Simulation summary

Compound, Space group, Method, Mean atomic volume [Å³/atom], experiment
Cs2CaMgBi2, P-4m2, PET-MAD-S 1.6 (machine-learned potential), 42.2, -
ordered Mg0.25Cd0.25Zn0.5Te0.625Se0.375, Pm, PET-OMat-S+D3(BJ) (machine-learned potential), 28.6, -
Pt7Ni4, P-1, PBEsol, 13.5, -
La4Ti3O12, R-3, PBEsol, 12.1, volume 12.33 Å³/atom (diffraction)
RhAsSe, P213, PET-OMAD-S (machine-learned potential), 17.3, -
CuCd2AlSe4, I-4, MACE-MPA-0 (machine-learned potential), 25.9, -
Nb2W4Mo3, P-3m1, SG4, 15.9, -
Ga7N3SbAs3, R3, PET-OMAD-S (machine-learned potential), 17.5, -